Be1 S2 Zn1 (space group P4̄m2), -3.6% uniaxial strain along [100] by r2SCAN meta-GGA => harmonic mean of the directional hole effective masses 0.460 m0
La1 Pb3 (space group Pm3̄m) by DFT (PBEsol) => volume per atom 29.1 Å³/atom; vs observed: volume = 29.52 Å³/atom (diffraction)